Q: What does SOGGA give for the (11-20) facet of rhombohedral Cu3Ni [R-3m, rhombohedral] (6.2 Å slab)?
A: The work function is 4.47 eV.

Task: estimate the r²SCAN+D3(BJ) result for Pb_Bi in rhombohedral Bi2O4Sr [R-3m, rhombohedral] (1 in every 8 substituted).
Answer: ΔE_sub 1.16 eV

As measured, undoped V2O5 (orthorhombic Pmmn) has an optical gap of 2.08 eV (powder, 300 K, UV-vis diffuse reflectance).
Task: estimate the r²SCANh result for Hf_V in B-vanadium(V) oxide (25% Hf doping) (remark: doubtful).
Answer: calculated maximum bandgap in the neighbourhood of the Fermi energy 1.658 eV

Q: What does DFT-PBEsol give for the (010) facet of orthorhombic Ga3GeLa3 [Imm2, orthorhombic] (4.4 Å slab)?
A: The γ_surf is 1.20 J/m^2.

Q: What does DFT (r2SCAN) give for the (100) facet of orthorhombic AgCuLa2 [Pmn21, orthorhombic] (9.4 Å slab)?
A: The γ_surf is 0.95 J/m^2.

Task: estimate the optB88-vdW result for the (10-10) facet of rhombohedral PdRhSe3 [R-3, rhombohedral] (7.3 Å slab).
Answer: density of electronic states g(E) within roughly 0.2 eV on either side of the Fermi level 0.580 states/eV per atom

Q: What does DFT-PBEsol give for a freestanding sheet of rhombohedral S8TaZr3 [R-3m, rhombohedral] (3-layer-thick film)?
A: The density of electronic states g(E) within roughly 0.2 eV on either side of the Fermi level is 0.341 states/eV per atom.

Q: What does DFT (r2SCAN) give for the (11-20) surface of ScInSe2 [R-3m] (5.8 Å film)?
A: The γ_surf is 0.67 J/m^2.

Task: estimate the DFT (LDA) result for the (100) facet of tetragonal In4SbTe3 [I4/mmm, tetragonal] (12.3 Å slab).
Answer: work function 4.64 eV

Q: What does DFT-PBEsol give for the (11-20) surface of Mg2YCu2Ge2 [R-3m] (8.4 Å film)?
A: The γ_surf is 1.20 J/m^2.

Task: estimate the rVV10 result for a freestanding sheet of monoclinic MoReSe6Ta [Cm, monoclinic] (2-layer-thick film) (remark: doubtful).
Answer: ionization potential (IP) 5.05 eV

Task: estimate the hybrid DFT (HSE06) result for the (110) facet of tetragonal HLiPd [P4/mmm, tetragonal] (3.9 Å slab).
Answer: calculated band gap 0.35 eV